Task: estimate the hybrid DFT (HSE06) result for tetragonal MgSiF$_{6}$ (space group I4/m).
Answer: calculated smallest direct band-gap energy E$_{g}$,dir 10.01 eV, volumetric mass density 2.84 g/cc and E$_{hull}$ (compound itself excluded from the hull) -40 meV atom⁻¹

Q: What does DFT (r2SCAN) give for ν-EuBO$_{3}$?
A: The maximum magnetic moment on an individual atom is 5.97 μ_B, the spontaneous magnetization is 1.18 T and the energy gain of the FM state over the most stable alternative spin configuration is 2 meV per magnetic atom.

Q: What does DFT (r2SCAN) give for tetragonal Mo$_{2}$CuBiO$_{8}$ (space group I$\bar{4}$)?
A: The ΔE$_{f}$ is -1.73 eV atom⁻¹.

Q: What does r2SCAN0 give for cubic NaPF$_{6}$ (space group Ia$\bar{3}$)?
A: The average volume per atom is 11.3 Å³ per atom.
Measurements on NaPF6 (Fm-3m) find a volume of 13.79 Å³/atom (diffraction).

Task: estimate the hybrid DFT (HSE06) result for half-Heusler CoHfSb (space group F$\bar{4}$3m).
Answer: calculated bandgap energy 1.48 eV

Task: estimate the r2SCAN+U+rVV10 result for monoclinic AlMnCaSrO$_{5}$ (space group Cm).
Answer: maximum magnetic moment on an individual atom 3.23 μ_B, spontaneous magnetization 0.00 T and energy gain of the FM state over the most stable alternative spin configuration -9 meV per magnetic atom

Task: estimate the r2SCAN+U result for CsMoCl4 (space group Amm2).
Answer: volumetric mass density 3.14 g/cc and E$_{hull}$ (compound itself excluded from the hull) 121 meV atom⁻¹

Task: estimate the DFT (r2SCAN) result for CaSO4 (space group I41/amd).
Answer: r2SCAN electronic dielectric constant 2.63
When CaSO4 (anhydrite, Cmcm) is measured, the electronic permittivity is 2.5 (polycrystal, optical frequencies).

Q: What does r2SCAN+rVV10 give for triclinic NbTe$_{2}$Br$_{6}$ (space group P$\bar{1}$)?
A: The volumetric mass density is 4.51 g/cc, the E$_{hull}$ (compound itself excluded from the hull) is 26 meV atom⁻¹ and the cohesion energy is 3.00 eV atom⁻¹.

Q: What does DFT (r2SCAN) give for tetragonal In$_{2}$Pd$_{3}$W$_{13}$Nb$_{2}$ (space group P4/mmm) (NM calculation)?
A: The average volume per atom is 16.4 Å³ per atom.

Task: estimate the r2SCAN+rVV10 result for MnCuP (space group P4/nmm).
Answer: average volume per atom 14.4 Å³ per atom

Q: What does DFT (r2SCAN) give for AlPO4 (space group P21)?
A: The r2SCAN electronic dielectric constant is 2.10.
As measured, AlPO4 (P3221) has an electronic permittivity of 2.35 (along c, optical value quoted from Weber's handbook).

Task: estimate the PBEsol+U+V (each end's U and V by linear response) result for layered LiCoO2 (space group R-3m) (element: Li).
Answer: PBEsol+U+V mean deinsertion voltage from the starting composition to the Li-free host 4.41 V

Task: estimate the r2SCANh result for HfZrO4 (space group I41md).
Answer: magnetization M 0.00 μ_B/atom

Q: What does DFT (PBE) give for monoclinic VMnF$_{5}$ (space group C2/c)?
A: The maximum magnetic moment on an individual atom is 4.08 μ_B, the spontaneous magnetization is 0.00 T and the energy gain of the FM state over the most stable alternative spin configuration is -7 meV per magnetic atom.

Q: What does r2SCAN+U give for trigonal Re$_{2}$CoO$_{8}$ (space group P$\bar{3}$m1) (remark: the magnetic order is undecided)?
A: The magnetization M is 0.27 μ_B/atom.
Measurements on it find a saturation moment per atom of 0.1818 μB (powder, 2 K, VSM M-H curve to 9 T).

Task: estimate the DFT (PBEsol) result for gamma′-PtFe$_{3}$N.
Answer: volumetric mass density 11.42 g/cc and Fermi-level density of states 0.80 per eV per atom

Q: What does PBE0 give for cubic BaSiF$_{6}$ (space group Fm$\bar{3}$m)?
A: The ΔE$_{f}$ is -3.69 eV atom⁻¹.
In experiments on BaSiF6 (R-3m), the formation enthalpy is -2894 kJ/mol, or -3.749 eV/atom (298 K).

Q: What does DFT (r2SCAN) give for trigonal Al$_{2}$Fe$_{9}$Ti$_{7}$ (space group P$\bar{3}$1m)?
A: The calculated bandgap energy is 0.00 eV.

Q: What does r2SCAN+U give for monoclinic TaCoCa$_{2}$O$_{6}$ (space group P2$_{1}$/m)?
A: The magnetization M is 0.00 μ_B/atom.

Q: What does r2SCANh give for Ra2TeF2 (space group P-3m1)?
A: The ΔE$_{f}$ is -3.23 eV atom⁻¹.

Task: estimate the r2SCAN+U+rVV10 result for TiOBr (space group Pmmn).
Answer: calculated bandgap energy 1.30 eV
Experiment gives it an optical gap of 2.0 eV (roughly, between 4 and 300 K, by optical transmittance, on a single crystal).

Task: estimate the r2SCAN+rVV10 result for orthorhombic Al$_{4}$Co$_{2}$Cs$_{3}$F$_{21}$ (space group Cmcm).
Answer: ΔE$_{f}$ -3.30 eV atom⁻¹

Q: What does a learned potential give for o-MnLiO$_{2}$ (pair: Li Mn)?
A: The lowest two-atom swap energy from a machine-learned potential is 0.86 eV and the ML-potential energy of the most stable other small-cell ordering relative to this one is -4 meV atom⁻¹.

Q: What does DFT (r2SCAN) give for trigonal Mg$_{2}$RaAs$_{2}$ (space group P$\bar{3}$m1)?
A: The ΔE$_{f}$ is -1.08 eV atom⁻¹.

Task: estimate the DFT (r2SCAN) result for orthorhombic RhNiCr (space group Amm2).
Answer: magnetization M 0.00 μ_B/atom

Q: What does HSE06+D3 give for AsPTe3 (space group P1)?
A: The average volume per atom is 27.6 Å³ per atom.

Q: What does r2SCAN+rVV10 give for rhombohedral OsCsCl$_{6}$ (space group R$\bar{3}$)?
A: The ΔE$_{f}$ is -1.19 eV atom⁻¹.

Q: What does hybrid DFT (HSE06) give for K3AlH6 (space group P21/c)?
A: The ΔE$_{f}$ is -0.24 eV atom⁻¹.

Q: What does DFT (r2SCAN) give for monoclinic Nb$_{5}$PbSe$_{8}$ (space group C2/m)?
A: The average volume per atom is 21.1 Å³ per atom.

Task: estimate the HSEsol result for rhombohedral Cu$_{3}$K$_{2}$RbP$_{2}$ (space group R$\bar{3}$m).
Answer: ΔE$_{f}$ -0.39 eV atom⁻¹

Task: estimate the the learned potential PET-OMATPES, at its own relaxed structure and not DFT's result for CsMnF4 (space group P3).
Answer: V$_{0}$ (MLIP-relaxed structure) 21.18 Å³ per atom, formation energy ΔE$_{f}$ with structures relaxed and evaluated by a machine-learned interatomic potential -2.992 eV atom⁻¹ and MLIP energy above competing phases (MLIP-relaxed structures) 38 meV atom⁻¹
Experimentally, CsMnF4 (P4/nmm) has a volume of 16.66 Å³/atom (diffraction).